Simulation summary

Compound; Space group; Case; Method; Calculated band gap [eV]; observed
ZrTiO4; Cm; -; revTPSS; 2.74; ZrTiO4 (alloy, Pbcn): band gap = 3.65 eV (diffuse reflectance at room temperature)
orthorhombic Co3 Ni1 Si8; Cmmm; +0.8% biaxial strain in the (001) plane; GGA-PBEsol; 0.00; -
orthorhombic B6 Cr2 La1; Immm; on the lattice of ThCr2B6; MS2; 0.00; -
monoclinic Ge1 Si10 Sn1; Cm; +1.5% shear strain between [001] and [010]; GFN1-xTB (tight binding); 0.24; -
orthorhombic Mo3 Re1 S8; Imm2; -1.5% biaxial strain in the (010) plane; PBE+D3(BJ); 0.00; -
anatase TiO2; I41/amd; at 4 GPa; GGA-PBE; 2.08; TiO2 (anatase, I41/amd) at ambient pressure: band gap = 3.2 eV (bulk value)
Mg3S2Se; Cm; -; vdW-DF2; 2.81; -
tetragonal ordered LiBa0.5Sr0.5Br3; P4/mmm; -; PBE0@PBE; 5.18; -
stishovite (SiO2); P42/mnm; at 4 GPa; GGA-PBE; 5.64; SiO2 (P42/mnm) at ambient pressure: optical gap = 8.75 eV (single crystal, 290 K, optical absorption threshold)
tetragonal ordered Hf0.75Zr0.25S2; P-4m2; -; HSE06@PBE; 1.60; -
rhombohedral ordered In1.5Al0.5O3; R3; on the lattice of Ga3AlO6; GGA-PBEsol; 2.88; -
tetragonal Au1 Na1 O8 Re2; I-4; -; GGA-PBEsol; 1.24; -
rhombohedral Br1 O3 Rb1; R3m; -; GGA-PBE; 4.03; -
rhombohedral ordered In0.5Ga0.5AlO3; R3; -; GGA-PBEsol; 2.80; -
orthorhombic As3 Ga6 P1 Sb2; Pmm2; -; HSE06 hybrid DFT; 1.25; -
rhombohedral Ca4 O6 Pd1; R-3c; -3.6% biaxial strain in the (0001) plane; HSE06@PBE; 3.55; -